DFT results

compound & space group & system & experiment & theory & volume per atom [Å3/atom] \\
\hline
hexagonal GeSiC$_{2}$ & #186 & - & - & PET-OMAD-S (machine-learned potential) & 11.1 \\
TaNbN2 & Pmm2 & - & - & PET-OMat-S (machine-learned potential) & 11.0 \\
CsCl-type ScRu & - & +3% (111) biaxial strain & unstrained ScRu (Pm-3m): volume = 16.43 Å³/atom (diffraction) & GGA-PBEsol & 16.4 \\
NaH2P3O9 & P-1 & - & - & GGA-PBEsol & 10.2 \\
tetragonal Ca$_{2}$ZnO$_{2}$Cl$_{2}$ & #139 & - & - & SevenNet-0 (machine-learned potential) & 16.8 \\
15R-zinc monosulfide & #160 & - & volume = 19.85 Å³/atom (15-layer polytype, diffraction) & r²SCAN & 19.6 \\
monoclinic Hf$_{2}$Ta$_{3}$WC$_{6}$ & #5 & uniaxial [100] strain of -1% & - & GGA-PBE & 11.4 \\
orthorhombic Hf$_{3}$GeO$_{8}$ & #65 & - & - & GGA-PBEsol & 10.2 \\
double perovskite Ba$_{2}$ZnMoO$_{6}$ & - & -1.5% (001) biaxial strain & - & MACE-MPA-0 (machine-learned potential) & 13.8 \\
trigonal In$_{2}$Ga$_{3}$AlSb$_{6}$ & #156 & - & - & LDA & 29.9 \\
trigonal Co$_{3}$Cu$_{2}$ & #156 & - & - & GGA-PBE & 11.3 \\
hexagonal YNbN$_{2}$S & #187 & uniaxial [0001] strain of +0.5% & - & MACE-MPA-0 (machine-learned potential) & 15.3 \\